Calculated properties

compound & space group & system & theory & result & expt. \\
\hline
fluorite CeO₂ & - & (111) in-plane biaxial strain of +0.5% & hybrid DFT (HSE06) & calculated minimum direct band gap 3.741 eV; E_strained − E_unstrained 0.444 meV per atom; mean in-plane stress (negative in compression) 1.229 GPa & unstrained CeO2 (cubic fluorite, Fm-3m): smallest direct gap 3.27 eV (powder, UV-vis absorption) \\
LiCa₂NSe & P4/mmm & - & DFT (PBEsol) & hole effective mass (harmonic mean over directions) 0.374 m_e; VRH shear modulus G 49.90 GPa; Young's modulus (Voigt–Reuss–Hill average) 118.9 GPa; stiffness matrix element C11 150.6 GPa; stiffness matrix element C12 31.65 GPa & - \\
LiMg₂NTe & P4/mmm & - & DFT (PBEsol) & formation energy from the elements -0.8 eV per atom & - \\
YRuCu & Imma & (001) in-plane biaxial strain of +1% & PET-OMat-S (machine-learned potential) & average volume per atom 17 Å3/atom & - \\
Sc₃Mo & Immm & - & DFT (PBEsol) & lowest optical-branch frequency at the BZ center (negative for an imaginary mode) -90.64 cm^-1 & - \\
Ir₂SnPb₃ & Pn3̄m & [001], [110] shear strain component = +1.5% & hybrid DFT (HSE06) & calculated band gap 0.0 eV & - \\
SrAu₂ & Fd3̄m & keeping the SrPd₂ lattice & DFT (r2SCAN) & average nearest-neighbor distance 2.938 Å; avg. NN distance at the Au site (6 neighbors) 2.778 Å & - \\
InAl5As3Sb3 & P3m1 & -0.5% biaxial strain in the (11-20) plane & DFT-LDA & E_strained − E_unstrained 0.519 meV per atom; mean in-plane stress (negative in compression) -0.640 GPa & - \\
Mg3Ir2RhAl3 & P-62m & - & HSE12s+SOC & calculated band gap 0.0 eV & - \\
Mg2Pt6C & Fm-3m & on the lattice of Mg2Rh6C & hybrid DFT (HSE06) & calculated band gap 0.0 eV & - \\
NiAu2 & I4/mmm & - & BEEF-vdW & VRH shear modulus G 28.46 GPa; Young's modulus (Voigt–Reuss–Hill average) 79.53 GPa; stiffness matrix element C11 150.7 GPa; stiffness matrix element C12 112.9 GPa; stiffness matrix element C13 124.2 GPa; stiffness matrix element C33 136.2 GPa & - \\
ordered Mg₀.₂Cd₀.₈S & I4̄m2 & - & DFT (r2SCAN) & B_0 61 GPa & - \\